Calculated properties

## Pb8C6SnGe (F-43m)
MACE-MPA-0 (machine-learned potential) results
shear modulus (Hill average): 23.33 GPa
Young's modulus (Hill average): 62.34 GPa
highest zone-centre vibration of the computed cell: 370.6 cm⁻¹
energy of mixing from Pb4C3Ge and Pb4C3Sn in the P-43m structure: 4.991 meV/atom

## (100) Ru5Rh2 surface (C2/m), d_slab = 4.4 Å
r2SCAN+SOC results
density of states within about 0.2 eV of the Fermi level: 1.483 states/eV per atom

## Cd2TiSnO6 (R3), neutral H interstitial, 40-atom cell, from the pure elements
DFT (PBEsol) results
formation energy: 0.67 eV

## ZrSnSe4 (C2/m)
PBE+D3(BJ) results
lowest optical phonon at the zone centre (negative if imaginary): 30.68 cm⁻¹

## (110) gallium arsenide surface, d_slab = 18.3 Å
DFT-LDA results
electron affinity: 4.45 eV
experimental value: electron affinity 4.07 eV (single crystal, (110) face, photoelectric threshold minus gap)

## B2 MgAu (Pm-3m)
SevenNet-l3i5 (machine-learned potential) results
volume: 18.1 Å³/atom
experimental value: volume 17.31 Å³/atom (diffraction)

## Ag9InSnSb (P4mm), neutral Ag-site vacancy (next to 8 Ag, 2 In and 2 Sn), cell size N_atoms = 24
DFT-LDA results
density of states within about 0.4 eV of the Fermi level: 0.336 states/eV per atom

## Ga6AlInO12 (P1)
DFT-LDA results
mean electron effective mass: 0.25 m_e

## Al2NP (R3m), neutral native N interstitial, 28-atom supercell, -1.5% in-plane biaxial strain, (0001)-oriented in the ordered crystal's frame, pure-element reservoirs
DFT (PBEsol) results
formation energy: -0.27 eV

## ZnIn2Te4 (I-4)
DFT-LDA results
hole mass (harmonic mean over directions): 0.160 m_e

## Sb4Se3Te3 (C2/m), 2D slab, 1-layer slab
rev-vdW-DF2 results
formation energy: -0.13 eV/atom

## (11-20) silicon carbide surface (P-6m2), d_slab = 6.2 Å
HSE03 results
calculated smallest direct gap: 1.367 eV
experimental value: bulk SiC (cubic, F-43m): smallest direct gap 6.0 eV (300 K)